Simulation summary

PET-OMAD-S+D3(BJ) (machine-learned potential) gives In3Se2S in Cm a formation enthalpy of -0.48 eV per atom. Measurements on Al2O3 (phase not stated) find a mean surface energy of 0.9 J/m². SevenNet-l3i5+D3(BJ) (machine-learned potential) gives the alumina(11-20) surface in R-3 (film 9.6 angstroms in thickness) a surface energy σ of 2.05 J/m2. In the lab, CuInSe2 (I-42d) shows an ionisation energy of 5.65 eV (single crystal, (011) face, photoelectron spectroscopy). DFT (LDA) predicts that the alpha-copper indium diselenide(110) surface (film 8.2 angstroms in thickness) has an ionization potential of 5.18 eV. MACE-MPA-0 (machine-learned potential) predicts that CoNi4Cu in Cm has a bulk modulus of 186 GPa. rVV10 gives a two-dimensional crystal of Zn2PBr in R3m (thickness of 2 layers) an electron affinity χ of 4.27 eV. LAK predicts that the point defect Sn_Si (site 2 of 2) in TaTi3Si4 in Pmmm (6.25% Sn doping) has a density of states N(E) averaged over approximately E_F ± 0.4 eV of 0.530 states/eV per atom. DFT-PBEsol gives the neutral point defect V_Ga in GaAl4 in P-1 (35-atom supercell) a density of states N(E) averaged over approximately E_F ± 0.4 eV of 0.400 states/eV per atom. DFT-r2SCAN predicts that the WMo2Si6(001) surface in C222 (film 13.2 angstroms in thickness) has a nearest-neighbor distance averaged over all atoms of 2.506 angstrom, an extent of the slab's atomic coordinates along the surface normal of 11.06 angstrom and a smallest interatomic separation of 2.432 angstrom.